Ga2MgO6Si (No. 187), under 1.5 GPa pressure / GGA-PBE / mean atomic volume 10 A^3/atom
Al3O6Y (No. 12), +1.5% (001) biaxial strain / HSE06@PBE / calculated lowest direct bandgap 5.946 eV
KBiSn2O6 (Amm2), -1% uniaxial strain along [010] / DFT-LDA / calculated lowest direct bandgap 1.329 eV
CSn7 (No. 215), -4.5% biaxial (001) strain at constant perpendicular cell length / PET-OMat-S (machine-learned potential) (remark: without LO-TO splitting) / top zone-centre optical mode 461 cm⁻¹
BaPb2S3 (No. 164) / RPBE / calculated lowest direct bandgap 1.177 eV
CsHgSbSe3 (Cmc21), +2% biaxial strain in the (100) plane, other dimensions held / DFT-LDA / average nearest-neighbor distance 2.781 Å / distance from cesium to the closest atom in its first coordination shell 3.574 Å / d_max from Cs to its first coordination shell 3.835 Å
ordered AlAs0.8Sb0.2 (No. 160) / PET-OMat-S (machine-learned potential) / mean atomic volume 25 A^3/atom
CN6SiW8 (No. 42), -3% [100] uniaxial strain / PET-MAD-S 1.6 (machine-learned potential) / E_strain 13.49 meV per atom / uniaxial stress σ (positive in tension) -13.55 GPa
HfTaC2 (P4/mmm) / GGA-PBEsol / mean atomic volume 12 A^3/atom
rock-salt LaS (No. 225) / WC / calculated VBM–CBM gap 0.0 eV [expt.: band gap = 0 eV (a metal, no gap)]
Cr3KO8 (No. 12), -2% [001] uniaxial strain / GGA-PBE / magnetic moment 0.2 μB/atom
Al2LiPd (No. 225), under 5 GPa pressure / SCAN / near-Fermi-level density of states (DOS, window half-width ≈ 0.2 eV) 0.210 states/eV per atom / average electron speed at the Fermi level 11.22 10⁵ m/s
GaLuO4Sr (No. 107) / GGA-PBE / calculated lowest direct bandgap 3.753 eV
4H-CSi, +2.4% (0001) biaxial strain / GGA-PBEsol / E_strain 20.67 meV per atom / average in-plane stress (tensile positive) 13.01 GPa
As2CPbSe5 (No. 156) / HSE / calculated VBM–CBM gap 0.4 eV
NbO (No. 221), +2% (001) biaxial strain / GGA-PBE / mean atomic volume 13 A^3/atom [expt.: unstrained NbO (Pm-3m): volume = 12.44 Å³/atom (diffraction)]
wurtzite AlN (P63mc) / GW (G0W0 from PBE) / calculated lowest direct bandgap 5.763 eV [expt.: band gap = 6.28 eV (hexagonal, 0 K)]
GaInO6Sc2 (No. 146) / GGA-PBE / mean atomic volume 12 A^3/atom
L12 Pd3Sn / PET-OMat-S (machine-learned potential) / longitudinal wave speed cL in a polycrystal 4.473 km/s / speed of sound (shear waves, polycrystal) 2.258 km/s / Debye temperature from elastic wave velocities 296.1 K
FeLaMn12 (No. 226) / GGA-PBE / largest on-site spin moment 0.000 μB
CoIrPdRuSi8 (No. 25) / GGA-PBE / calculated VBM–CBM gap 0.0 eV
Bi-IV (No. 64) / GGA-PBE / volumetric mass density 10.64 g/cc / average nearest-neighbor distance 3.322 Å / lattice parameter along the a axis 11.56 Å / b-axis length 6.800 Å / unit-cell parameter c 6.635 Å / shortest Bi nearest-neighbor distance 3.297 Å [expt.: Bi (Cmce): a = 4.53, c = 4.87 Å (film, 1 layer, 295 K, STM, on the paper's own axes); Bi (rhombohedral, R-3m): density = 9.78 g/cm³ (293 K)]
ordered MoS0.5Se1.5 (No. 156) / GFN1-xTB (tight binding) (remark: doubtful: it relaxed to a cell whose proportions differ from the given one's by over 8%) / mean atomic volume 20 A^3/atom
AgCuIn5Sn (No. 99), under 1.5 GPa pressure / r²SCAN / ΔV/V0 -2.764 %
HfO8Si2Sn (No. 119) / mBJ / me* 0.51 mₑ
Li2IrReO6 (R3) / SevenNet-0 (machine-learned potential) / elastic constant C44 85.36 GPa
As7Gd2Ni12 (No. 174) / PBE+U / mean atomic volume 14 A^3/atom
Zn4AlVO8 (P2/m) / RPBE / mean atomic volume 11 A^3/atom
BrRb (No. 221) / GW (G0W0 from PBE) / calculated VBM–CBM gap 6.9 eV [expt.: BrRb (rocksalt, Fm-3m): band gap = 7.4 eV]
GaInSe6Y2 (No. 187), under 6 GPa pressure / GGA-PBEsol / mean atomic volume 25 A^3/atom
ordered PbS0.5Se0.5 (No. 166), same cell size and shape as Sn2SSe / PET-MAD-S 1.6 (machine-learned potential) / shear modulus (VRH average) 28.54 GPa / Young's modulus E in the Hill approximation 75.54 GPa / elastic constant C11 109.2 GPa / elastic constant C12 42.85 GPa / elastic constant C13 62.29 GPa / elastic constant C33 88.34 GPa
Cu3Al (P4/mmm), -4.5% uniaxial strain along [001] / EAM (force field) / E_strain 5.663 meV per atom / uniaxial stress σ (positive in tension) -3.292 GPa